Simulation summary

With PBE, we obtain for B1 SrS a volume of 27.9 Å³ per atom. In the lab, it shows a volume of 27.26 Å³/atom (diffraction).
With PBEsol, we obtain for tetragonal AlB$_{2}$N$_{3}$ (space group I$\bar{4}$m2, tetragonal) (+0.8% biaxial strain in the (001) plane) a volume of 7.4 Å³ per atom.